First-principles data

- BaPtSn3 (I4mm): optB86b-vdW volume 27.0 Å³ per atom
- tetragonal Zr4CdGa (I422): HSEsol+SOC lowest optical phonon frequency at Γ (imaginary shown as negative) 101.7 cm-1
- Pt2Mo-type VNi2 (Immm), -2.4% biaxial strain in the (001) plane: DFT-r2SCAN near-Fermi-level density of states (DOS, window half-width ≈ 0.2 eV) 0.748 states/eV per atom, Fermi-surface average of vF 3.866 10⁵ m/s, elastic strain energy 18.77 meV per atom, average of the two in-plane principal stresses (tension taken as positive) -11.68 GPa
- tetragonal YScAl2N4 (P4/mmm): vdW-DF3-opt1 formation energy from the elements -1.43 eV/atom
- monoclinic TeO2 (C2): DFT-PBEsol (remark: without LO-TO splitting) highest-frequency Γ mode without LO–TO splitting 713 cm-1; vs expt.: TeO2 (alpha-TeO2 tetragonal, P41212): highest zone-centre phonon = 784 cm⁻¹ (single crystal, polarized Raman)
- orthorhombic B3P2Sb (Imm2): DFT-r2SCAN (remark: doubtful) low-frequency dielectric constant 10.1
- ZrTi2Cu (P4/mmm): r2SCAN+rVV10 basal-plane resistivity scaling figure of merit (ρ0λ) 13.91 10⁻¹⁶ Ω m², ρλ along the c-axis 40.93 10⁻¹⁶ Ω m²
- tetragonal LaY2In3 (P4/mmm): DFT-HSE06 elastic stiffness constant C33 75.71 GPa, elastic stiffness constant C44 49.79 GPa, νH 0.285
- orthorhombic NiPtCuAl (Pmmm): DFT-PBEsol (remark: doubtful) Fermi-surface average of vF 4.272 10⁵ m/s
- orthorhombic Li2TiO3 (Cmmm): DFT-r2SCAN effective mass of electrons 0.94 m₀
- rhombohedral Co2NiSn2 (R3m): PET-OMat-S (machine-learned potential) elastic stiffness constant C44 28.21 GPa, νH 0.414, longitudinal sound speed in the polycrystalline material 4.110 km s⁻¹, polycrystalline transverse sound velocity 1.575 km s⁻¹, θD from the mean sound velocity 216.4 K
- stannite Cu2ZnGeS4 (I-42m), uniaxial ε_[001] = +2.4%, ε⊥ = 0: DFT-r2SCAN lowest optical phonon frequency at Γ (imaginary shown as negative) 83.56 cm-1
- rhombohedral BaCa2Si6 (R-3): DFT-HSE06 (remark: doubtful: it includes the strain energy of another functional's geometry) formation energy from the elements -0.35 eV/atom
- rhombohedral HfSn3S7Se (R3m): DFT-PBEsol (remark: doubtful) low-frequency dielectric constant 22.2
- TlNaTeBr4Cl2 (C2), on the lattice of KNaTeBr4Cl2: DFT-PBEsol (remark: without LO-TO splitting) highest-frequency Γ mode without LO–TO splitting 239 cm-1
- monoclinic Cs2SrZn2S4 (C2/m): DFT-r2SCAN (remark: doubtful) harmonic average of the effective mass of holes over crystal directions 0.969 m₀
- K2AlGaTe4 (I-42m): SevenNet-0 (machine-learned potential) K0 17 GPa
- Zn5Ag (P4/mmm): optPBE-vdW volume 15.9 Å³ per atom
- trigonal ordered WS1.5Te0.5 (P3m1), +1% uniaxial strain parallel to [11-20]: rVV10 volume 20.5 Å³ per atom
- trigonal MgCd3Hg2Te6 (P3m1), +1.2% uniaxial strain parallel to [1-100]: MACE-MPA-0 (machine-learned potential) volume 36.7 Å³ per atom
- AlPS2Se2 (P1): DFT-PBEsol volume 23.8 Å³ per atom
- cubic VRu3B (Pm-3m): DFT (LDA) near-Fermi-level density of states (DOS, window half-width ≈ 0.2 eV) 0.491 states/eV per atom
- tetragonal Si2C (I-4m2): vdW-DF-cx near-Fermi-level density of states (DOS, window half-width ≈ 0.2 eV) 0.209 states/eV per atom
- rhombohedral Ga3BP4 (R3m): BEEF-vdW polycrystalline transverse sound velocity 3.891 km s⁻¹, θD from the mean sound velocity 483.6 K
- tetragonal MgFePt2 (P4/mmm), (001) plane strained biaxially by +1%: DFT-r2SCAN (remark: without LO-TO splitting) highest-frequency Γ mode without LO–TO splitting 304 cm-1
- tetragonal LaY2Cu (P4mm): HSE12s (remark: doubtful) Fermi-surface average of vF 2.472 10⁵ m/s
- zinc-blende ZnS (F-43m), (110) plane strained biaxially by +1%: Stillinger-Weber (force field) elastic strain energy 1.176 meV per atom, average of the two in-plane principal stresses (tension taken as positive) 0.947 GPa
- Ir4GeSi (P4/mmm), on the lattice of Ni4GeSi: DFT (LDA) near-Fermi-level density of states (DOS, window half-width ≈ 0.2 eV) 0.607 states/eV per atom
- Ta5Nb3Pt2 (Amm2): PET-MAD-S 1.6 (machine-learned potential) K0 161 GPa
- trigonal ordered Hf1.5Zr0.5Al (P-3m1): DFT-PBEsol (remark: without LO-TO splitting) highest-frequency Γ mode without LO–TO splitting 303 cm-1
- orthorhombic La2Cd4Zn2GaSn (C222): DFT-PBEsol near-Fermi-level density of states (DOS, window half-width ≈ 0.2 eV) 0.387 states/eV per atom
- TiTa3C2P2 (P3m1), on the lattice of TiV3C2P2: DFT-r2SCAN phonon-induced electrical resistivity parallel to the basal plane at 300 K 9.446 μΩ cm, phonon resistivity ρph parallel to c at T = 300 K 8.885 μΩ cm, EPC constant λ 0.246, electronic MFP λe (T = 300 K) 16.10 nm